Computed values

With PBEsol, we obtain for CaAu4As2 (space group R-3m) a theoretical electronic band gap of 0.0 eV.
Calculations on HfWVTe6 (space group P3m1) with r2SCAN+rVV10 yield a formation energy per atom of -0.4 eV atom⁻¹.
With r2SCAN, we obtain for In2Al3AsBi4 (space group R3m) (cell parameters taken from In2Al3AsSb4) an avg. NN distance rNN of 2.640 Å and a mean Bi-site bond distance (CN = 4) of 2.728 Å.
With LDA, we obtain for SmCoSi (space group P4/nmm) (P = 9 GPa) a magnetic moment per atom of 1.9 μB/atom.
Calculations on Na2YScTe4 (space group P2/m) with r2SCAN yield a theoretical lowest direct bandgap of 1.222 eV.
Calculations on IrSi2 (space group Fm-3m) with HSE06 yield a theoretical electronic band gap of 0.0 eV.
With r2SCAN+D3(BJ), we obtain for ScTi2As (space group Cmcm) a magnetic moment per atom of 0.4 μB/atom.
Calculations on Cu3Ni (space group P4/mmm) with WC yield a mean density of states in a window of roughly ±0.2 eV centred on EF of 0.577 states/eV per atom and an avg. Fermi velocity vF of 4.869 10⁵ m/s.
With PBEsol, we obtain for Mg2SnSiN4 (space group I-4) (+1% uniaxial strain along [001]) a lowest zone-center optical phonon frequency (negative if imaginary) of 223.7 cm^-1, an orientationally averaged electronic relative permittivity εr,∞ of 5.231, a directionally averaged long-wavelength refractive index of 2.287 and a birefringence n∥ − n⊥ relative to the optic axis of 0.092.
With PET-OMat-S (machine-learned potential), we obtain for Nb2Mo5 (space group R-3m) a lowest zone-center optical phonon frequency (negative if imaginary) of 166.1 cm^-1.
With r2SCAN, we obtain for CoAg4Al3 (space group R3m) (FM) a mean density of states in a window of roughly ±0.4 eV centred on EF of 0.367 states/eV per atom, a spin polarization P close to the Fermi level of -19.65 % and a maximum local spin moment of 1.104 μB.
With PBEsol, we obtain for ZrGe2 (space group P6222) a mean density of states in a window of roughly ±0.2 eV centred on EF of 0.419 states/eV per atom, a polycrystalline shear modulus in the Voigt-Reuss-Hill approximation of 91.63 GPa, an E_Hill of 220.7 GPa, a single-crystal elastic constant C11 of 254.0 GPa, a single-crystal elastic constant C12 of 55.26 GPa and a single-crystal elastic constant C13 of 44.77 GPa.
Measurements on Ga0.2In0.8N (alloy, P63mc) find a band gap of 0.98 eV (film, 10 K, photoluminescence). With HSE06, we obtain for In4GaN5 (space group I-4m2) a theoretical electronic band gap of 0.8 eV.
With rev-vdW-DF2, we obtain for In2ZrSe3 (space group P21/m) ((010)-plane biaxial strain: +2.4%, cell clamped out of plane) an energy relative to the unstrained structure of 5.291 meV atom⁻¹ and an average in-plane stress (tensile positive) of 1.207 GPa.
Calculations on SrCu4Ge3 (space group P4/mmm) with HSE06 yield a mean density of states in a window of roughly ±0.2 eV centred on EF of 0.305 states/eV per atom.
Calculations on wurtzite-derived Mg2PN3 with HSE06 yield a longest N bond length in the first coordination shell of 1.684 Å.
With r2SCAN, we obtain for NbCu2CoAl2 (space group Pmma) a mean density of states in a window of roughly ±0.4 eV centred on EF of 0.533 states/eV per atom.
With rev-vdW-DF2, we obtain for CdBi2S4 (space group R-3m) (uniaxial strain ∥ [1-100]: +1.5%) an atomic volume of 25 Å³/atom.
Calculations on Hf3SiC (space group Cmcm) (-0.8% (001) biaxial strain) with PBEsol yield a mean density of states in a window of roughly ±0.2 eV centred on EF of 0.531 states/eV per atom, an energy relative to the unstrained structure of 2.421 meV atom⁻¹ and an average in-plane stress (tensile positive) of -2.714 GPa.
With r2SCAN+rVV10, we obtain for Mn2Ga2Se5 (space group P-3m1) (remark: not the ground state) a bulk modulus B of 42 GPa.
Calculations on VCo2PdN (space group P4/mmm) with r2SCAN yield an atomic volume of 11 Å³/atom.
With rVV10, we obtain for Pb2VMo2Se10 (space group P-3m1) a crystallographic density Dx of 6.771 g/cm3, an avg. NN distance rNN of 2.695 Å, a cell parameter a of 3.586 Å, a c of 31.86 Å and a mean Pb-site bond distance (CN = 6) of 3.070 Å.
Calculations on Co5Pd4 (space group I4/mmm) with r2SCAN yield a crystallographic density Dx of 10.33 g/cm3, an avg. NN distance rNN of 2.481 Å, a cell parameter a of 7.816 Å, a c of 3.792 Å and a mean Pd-site bond distance (CN = 12) of 2.669 Å.
Calculations on rock salt HgO (P = 12 GPa) with r2SCAN yield a mean density of states in a window of roughly ±0.2 eV centred on EF of 0.341 states/eV per atom and an avg. Fermi velocity vF of 3.223 10⁵ m/s.